* CdZnS2 in No. 186: Stillinger-Weber (force field) volume 22.2 Å³ per atom
* D022 TiAl3: EAM (force field) (remark: doubtful: it relaxed to a cell whose proportions differ from the given one's by over 8%) volume 17.1 Å³ per atom
* vacancy-ordered double perovskite Cs2TiCl6, biaxial ε∥ = +0.8%, (001) plane: GGA-PBE volume 33.7 Å³ per atom [lab value: unstrained Cs2TiCl6 (Fm-3m): volume = 29.64 Å³/atom (diffraction)]
* AuIn2 in Fm-3m, +1% biaxial strain in the (111) plane: RPBE volume 26.8 Å³ per atom [lab value: unstrained AuIn2 (Fm-3m): volume = 22.91 Å³/atom (diffraction)]
* Ga4Sb3P in P-43m: GGA-PBE volume 27.6 Å³ per atom
* fcc Ir in No. 225, at 5 gigapascals: PET-OMAD-S (machine-learned potential) volume 13.9 Å³ per atom [lab value: Ir (Fm-3m) at ambient pressure: volume = 14.15 Å³/atom (diffraction)]
* HfZrTiN3 in I4mm: r²SCAN volume 11.2 Å³ per atom
* MgZn2O3 in No. 119: PET-MAD-S 1.6 (machine-learned potential) volume 11.8 Å³ per atom
* zinc-blende ZnS: GGA-PBE volume 20.2 Å³ per atom [lab value: volume = 20.51 Å³/atom (diffraction)]
* CaMg2As2 in No. 164, biaxial ε∥ = +0.75%, (0001) plane: GGA-PBEsol volume 23.2 Å³ per atom [lab value: unstrained CaMg2As2 (P-3m1): volume = 23.26 Å³/atom (diffraction)]
* NbP in I41md, at 6 GPa: GGA-PBEsol volume 15.1 Å³ per atom
* BaAlGa in No. 187: PBE+D3(BJ) volume 29.5 Å³ per atom
* Ti2Ag in I4/mmm, -1.5% biaxial strain in the (001) plane: GGA-PBE volume 17.3 Å³ per atom
* BeTe in No. 216: rSCAN volume 22.6 Å³ per atom
* Ti3MoAl2N2 in No. 156: r²SCAN volume 13.0 Å³ per atom
* body-centered tetragonal In, biaxial ε∥ = +1%, (110) plane: PET-OMAD-S (machine-learned potential) (remark: doubtful) volume 25.6 Å³ per atom [lab value: unstrained In (I4/mmm): volume = 26.02 Å³/atom (diffraction)]
* LaIrSi3 in No. 107, biaxial ε∥ = -2%, (001) plane: GGA-PBEsol volume 17.3 Å³ per atom [lab value: unstrained LaIrSi3 (I4mm): volume = 18.04 Å³/atom (diffraction)]
* LaAuGe in No. 186, biaxial ε∥ = -1.5%, (0001) plane: GGA-PBEsol volume 22.8 Å³ per atom [lab value: unstrained LaAuGe (P63mc): volume = 23.45 Å³/atom (diffraction)]
* CdO in Fm-3m: GGA-PBE volume 13.5 Å³ per atom [lab value: volume = 12.95 Å³/atom (diffraction)]
* TlBiSe2 in No. 166: r²SCAN volume 30.1 Å³ per atom
* Ti2NbRu3 in P4/mmm: GGA-PBEsol volume 14.6 Å³ per atom
* NaZnAs in No. 129, biaxial ε∥ = -1.5%, (001) plane: GGA-PBEsol volume 19.5 Å³ per atom
* Cs3NaCl4 in Pm-3m: GGA-PBEsol volume 38.0 Å³ per atom
* ε-TaN in No. 189: GGA-PBEsol volume 11.2 Å³ per atom [lab value: volume = 11.34 Å³/atom (diffraction)]
* YC6 in No. 221: GGA-PBE volume 9.3 Å³ per atom
* ilmenite-type MgGeO3, at 8 gigapascals: GGA-PBEsol volume 9.4 Å³ per atom [lab value: MgGeO3 (R-3) at ambient pressure: volume = 9.67 Å³/atom (diffraction)]
* 2H-Si: GGA-PBE volume 20.5 Å³ per atom [lab value: Si (Fd-3m): volume = 20.02 Å³/atom (298 K, diffraction)]
* rock-salt TaC: DFT-LDA volume 10.8 Å³ per atom [lab value: volume = 11.04 Å³/atom (diffraction)]
* YNi2Si2 in No. 139: MACE-MPA-0 (machine-learned potential) volume 15.2 Å³ per atom [lab value: volume = 14.97 Å³/atom (diffraction)]
* La3Zn2Ag in P-3m1: GGA-PBEsol volume 25.7 Å³ per atom
* Hf2CP in No. 164: SevenNet-0 (machine-learned potential) volume 15.3 Å³ per atom
* B2NAs in No. 115, -1.5% axial strain in the [110] direction: GGA-PBEsol volume 9.4 Å³ per atom